formula  space group  case  functional  remark  result  expt.
Ag4Cu2Sn2SOTe6  Cm  -  MACE-MPA-0 (machine-learned potential)  -  VRH shear modulus G 9.89 GPa; aggregate Young's modulus Y (VRH) 27.37 GPa; ν_VRH 0.384; polycrystalline P-wave velocity 2.968 km/s; isotropic aggregate VS 1.288 km/s; θD^el 142.6 K  -
Zr3Se  Cmcm  on the lattice of Ti3Se  MACE-MPA-0 (machine-learned potential)  -  bulk modulus B 333 GPa  -
InGa4P4Sb  Imm2  -1% biaxial strain in the (001) plane  HSE06 hybrid DFT  -  longest Sb bond length in the first coordination shell 2.715 Å; (001) out-of-plane strain 0.803 %  -
Cu2Ag6In  Immm  -  SOGGA  doubtful: it includes the strain energy of another functional's geometry  enthalpy of formation 0.04 eV/atom  -
Zr4InBi  Cmmm  +3% biaxial strain in the (100) plane  r2SCAN meta-GGA  -  a 5.186 Å; cell parameter along the b axis 10.15 Å; cell length c 5.451 Å; density 7.973 g/cc; nearest-neighbor distance averaged over all atoms 3.081 Å; minimum first-shell distance around Zr 3.077 Å  -
Ta3B2  P4/mbm  +0.5% uniaxial strain along [100]  r²SCAN-L  -  D(E) averaged from about 0.2 eV below to about 0.2 eV above EF 0.254 states/eV per atom  -
Ti3Co3RuAl  C2221  -  DFT (PBEsol)  -  D(E) averaged from about 0.4 eV below to about 0.4 eV above EF 0.786 states/eV per atom; DOS spin polarization near EF 20.94 %; largest atomic spin magnetic moment 0.713 μ_B  -
hexagonal close-packed Ru  -  +3.38% shear strain between [1-100] and [0001]  HSE06 hybrid DFT  -  computed energy band gap 0.00 eV  unstrained Ru (hexagonal, P63/mmc): band gap 0 eV (a metal, no gap)
Ba2IrPtS6  Fm-3m  -  HSE06 hybrid DFT  doubtful: it includes the strain energy of another functional's geometry  enthalpy of formation -0.68 eV/atom  -
Cu2HfZr2S8  C2/m  -  r2SCAN meta-GGA  -  enthalpy of formation -1.25 eV/atom  -
PdAu  R-3m  +3% biaxial strain in the (11-20) plane, other dimensions held  r2SCAN meta-GGA  -  D(E) averaged from about 0.2 eV below to about 0.2 eV above EF 0.641 states/eV per atom; average Fermi velocity 5.103 10⁵ m/s; energy relative to the unstrained structure 30.93 meV per atom; mean in-plane stress (negative in compression) 9.286 GPa  -
Ag3NbS3Te  R3m  -  rSCAN  -  computed energy band gap 1.61 eV  -
Cu5AgP  P4/mmm  -  DFT (PBEsol)  -  D(E) averaged from about 0.2 eV below to about 0.2 eV above EF 0.338 states/eV per atom  -
Hf4Fe3Rh  P4/mmm  -  vdW-DF-cx  -  net magnetic moment μ 0.09 μ_B/atom  -
La4Ag5Au  Amm2  -  HISS  -  D(E) averaged from about 0.2 eV below to about 0.2 eV above EF 0.673 states/eV per atom  -
UFeGa5  P4/mmm  -  PBEsol+SOC  -  D(E) averaged from about 0.2 eV below to about 0.2 eV above EF 0.947 states/eV per atom; largest atomic spin magnetic moment 0.759 μ_B; maximum absolute local orbital moment 0.780 μ_B  -
AgNCO  P21/m  at 4.5 GPa  rev-vdW-DF2  doubtful  harmonic average of the effective mass of holes over crystal directions 1.154 m_0  -
Mo10Si6C  P-31m  on the lattice of Nb10Si6C  DFT (PBEsol)  -  D(E) averaged from about 0.4 eV below to about 0.4 eV above EF 0.893 states/eV per atom  -
MnC18N5H16O4  P-1  +1.5% uniaxial strain along [001]  HSE06 hybrid DFT  doubtful  harmonic average of the effective mass of holes over crystal directions 1.842 m_0  -
K2HfTaO6  I4/mmm  -  SCAN+rVV10  -  D(E) averaged from about 0.4 eV below to about 0.4 eV above EF 0.473 states/eV per atom  -
Ba2TiNbO6  P4/mmm  -  MACE-MPA-0 (machine-learned potential)  -  C44 85.17 GPa; ν_VRH 0.266; polycrystalline P-wave velocity 6.679 km/s; isotropic aggregate VS 3.771 km/s; θD^el 520.7 K  -
C  R-3m  -0.5% uniaxial strain along [0001]  r²SCAN+rVV10  -  computed energy band gap 0.00 eV  unstrained C (diamond, Fd-3m): band gap 5.5 eV (bulk)
La2CoAg  P21/m  -1.5% uniaxial strain along [010]  PBEsol+DMFT  -  highest long-lived on-site d-electron moment in the paramagnetic (PM) phase 0.106 μ_B; largest instantaneous d-shell magnetic moment 1.446 μ_B; quasiparticle mass enhancement 1/Z 1.126  -
Ti2SSe3  P21/m  -  MACE-MPA-0 (machine-learned potential)  doubtful: it includes the strain energy of another functional's geometry  energy relative to the Pmm2 ordering -3.743 meV per atom  -
Hf2NbSn  Cmcm  -  r²SCAN+SOC  -  D(E) averaged from about 0.2 eV below to about 0.2 eV above EF 0.736 states/eV per atom  -
Mg2ZnSe2Te  Cmc21  -  PET-MAD-S 1.6 (machine-learned potential)  -  bulk modulus B 48 GPa  -
Pd3CoPtNi5  Pm  -  EAM (force field)  -  lowest zone-center optical phonon frequency (negative if imaginary) 67.03 1/cm  -
Ga2Al8P4Sb5As  C2  -1% biaxial strain in the (001) plane  CHGNet 0.3.0 (machine-learned potential)  -  V/N 24.8 Å³/atom  -
ZrCu6Al  P4/mmm  -  DFT (PBEsol)  -  lowest zone-center optical phonon frequency (negative if imaginary) 83.29 1/cm  -
perovskite-type RbTaO3  -  -  vdW-DF3-opt1  -  electron band mass 0.40 m_0  -
In2Al4As5Sb  P3m1  +0.5% biaxial strain in the (0001) plane  HSE06 hybrid DFT  -  computed energy band gap 1.13 eV  -
SrPbO3  Pm-3m  -  rMS-RPBEl  -  enthalpy of formation -1.44 eV/atom  SrPbO3 (Pnma): formation enthalpy -949.4 kJ/mol, or -1.968 eV/atom (powder, 298.15 K, isoperibol solution calorimetry in 6M HCl)